Computed values

| Crystal | Symmetry | Method | Remark | Highest Γ-point phonon frequency [1/cm] | lab value |
|---|---|---|---|---|---|
| KNbB2O6 | Cc | DFT-r2SCAN | without LO-TO splitting | 1423 | - |
| TiZrBa2O6 | P4mm, No. 99 | DFT-r2SCAN | without LO-TO splitting | 756 | - |
| trirutile magnesium antimonate | - | r²SCAN+rVV10 | without LO-TO splitting | 807 | - |
| TaSr3KO6 | R-3c, No. 167 | DFT-r2SCAN | without LO-TO splitting | 693 | - |
| Sr3As10P4 | P21/c | r²SCAN+rVV10 | without LO-TO splitting | 362 | - |
| Cu3AuB4Se8 | P-4 | r²SCAN+rVV10 | without LO-TO splitting | 623 | - |
| sodium tetrachlorobismuthate | P-1, No. 2 | r²SCAN+rVV10 | without LO-TO splitting | 267 | - |
| GaNaSeS | Fmmm, No. 69 | r²SCAN+rVV10 | without LO-TO splitting | 376 | - |
| potassium tetrasilicate | P63/m, No. 176 | r²SCAN+rVV10 | without LO-TO splitting | 1209 | K2Si4O9 (P-1): highest zone-centre phonon 1154 cm⁻¹ (powder, micro-Raman) |
| KB2F7 | C2, No. 5 | r²SCAN+rVV10 | without LO-TO splitting | 1229 | - |
| TaCuCl6 | R3, No. 146 | DFT-r2SCAN | without LO-TO splitting | 364 | - |
| Zr5F16 | P4/nnc, No. 126 | DFT-r2SCAN | without LO-TO splitting | 574 | - |
| CsPaB2O6 | Pmn21 | DFT-r2SCAN | without LO-TO splitting | 1472 | - |
| NbAsO4 | C2/c | DFT-r2SCAN | without LO-TO splitting | 927 | - |
| thorium oxycarbonate | Amm2, No. 38 | DFT-HSE06 | without LO-TO splitting | 1505 | - |
| TaLa2LiO6 | R-3, No. 148 | DFT-HSE06 | without LO-TO splitting | 771 | - |
| BaCO3 | Pmmn | DFT-r2SCAN | without LO-TO splitting | 1450 | BaCO3 (Pnma): highest zone-centre phonon 1520 cm⁻¹ (unpolarised Raman) |
| RbAuP | C2/m | r²SCAN+rVV10 | without LO-TO splitting | 385 | - |
| ZrVO3(PO4) | R-3 | DFT-r2SCAN | without LO-TO splitting | 1152 | - |
| KBe2Br3Cl2 | C2 | r²SCAN+rVV10 | without LO-TO splitting | 600 | - |
| TiNaF5 | Immm, No. 71 | DFT-PBEsol | without LO-TO splitting | 634 | - |
| SnCs2GeCl6 | R3m, No. 160 | r²SCAN+rVV10 | without LO-TO splitting | 285 | - |
| SOD-zinc oxide | - | DFT-r2SCAN | without LO-TO splitting | 664 | ZnO (P63mc): highest zone-centre phonon 551.7 cm⁻¹ (single crystal, 10 K, inelastic neutron scattering) |
| BCN | P3m1, No. 156 | DFT-r2SCAN | without LO-TO splitting | 1274 | - |
| K2TeS2 | Cmc21, No. 36 | r²SCAN+rVV10 | without LO-TO splitting | 338 | - |
| LiScMg2Sn2 | P-4m2 | r²SCAN+rVV10 | without LO-TO splitting | 287 | - |
| InLi2SbS4 | P2/c, No. 13 | DFT-r2SCAN | without LO-TO splitting | 302 | - |
| TaNa3Te4 | I-43m, No. 217 | r²SCAN+rVV10 | without LO-TO splitting | 209 | - |
| Cs6O2Te | P31m, No. 157 | r²SCAN+rVV10 | without LO-TO splitting | 293 | - |
| WBaO2F4 | Cm, No. 8 | DFT-r2SCAN | without LO-TO splitting | 966 | - |
| calcium thiocyanate | Immm, No. 71 | r²SCAN+rVV10 | without LO-TO splitting | 2090 | - |
| AuRbBr3 | C2/m, No. 12 | r²SCAN+rVV10 | without LO-TO splitting | 237 | - |